Cd3Zn2Te5 [Cm] | DFT-LDA | theoretical bandgap energy: 0.58 eV; vs observed: Zn0.40Cd0.60Te (alloy, F-43m): band gap 1.84 eV (film, 4.5 K, exciton photoluminescence plus binding energy)
cubic Cs3VTe4 [I-43m, cubic] | HSE03 | mean atomic volume: 48.6 Å³/atom
CdZn5 [P-62m] | r2SCAN meta-GGA | density: 7.838 g/cm^3 | average distance from each atom to its closest neighbor: 2.727 Å | unit cell dimension a: 4.944 Å | c: 4.396 Å | avg. NN distance at the Cd site (12 neighbors): 2.853 Å
hexagonal SrO (strontium oxide) [P63/mmc, hexagonal], biaxial ε∥ = +2%, (11-20) plane | r2SCAN meta-GGA | reciprocal of the direction-averaged inverse hole effective mass: 0.852 m_0 | median optical excitation energy: 8.775 eV | elastic strain energy: 7.779 meV per atom | mean in-plane normal stress in the tension-positive convention: 3.777 GPa